{"compound": "MgCuO₂ (magnesium copper oxide)", "space_group": "I4₁/amd, No. 141", "system": "(001)-oriented surface, 9.1 Å slab", "method": "DFT-PBE", "mean density of states in a window of roughly ±0.2 eV centred on E_F [states/eV per atom]": 0.478}
{"compound": "MgSnN₂ (magnesium tin nitride)", "space_group": "P3m1, No. 156", "system": "with -2% equibiaxial strain applied parallel to (0001)", "method": "DFT-PBE", "a [Å]": 3.384, "lattice parameter c [Å]": 5.666}
{"compound": "ZrSnGeSiO₈", "space_group": "I4̄, No. 82", "method": "DFT-PBE", "enthalpy of mixing ΔH_mix from the I4̄ end members Zr₂GeSiO₈ and Sn₂GeSiO₈ [meV/atom]": -7.420}
{"compound": "BN", "space_group": "P-6m2", "method": "vdW-DF-cx", "formation energy from the elements [eV atom⁻¹]": -1.34, "measured": "BN (hexagonal, P63/mmc): formation enthalpy -60.7 kcal/mol (298 K, combustion calorimetry)"}
{"compound": "PdGa5", "space_group": "I4/mcm", "system": "Pb substituting for Ga (2-fold site), 1 in 20", "method": "DFT-PBEsol", "substitution energy E_sub [eV]": 1.37}
{"compound": "(112̄0)-oriented AuInSeTe surface", "space_group": "R3m, No. 160", "system": "9.1 Å slab", "method": "PET-OMat-S (machine-learned potential)", "surface energy γ [J/m2]": 0.08}
{"compound": "Si", "space_group": "Ia3̄, No. 206", "method": "DFT-r2SCAN", "V/N [Å³ per atom]": 18.3, "measured": "volume 18.26 Å³/atom (diffraction)"}
{"compound": "Sn2GeSeTe2", "space_group": "P3m1", "method": "HSE06@PBE", "remark": "doubtful: the step to a band edge, which was taken from another method's bands, may not hold here", "calculated direct band gap [eV]": 0.160}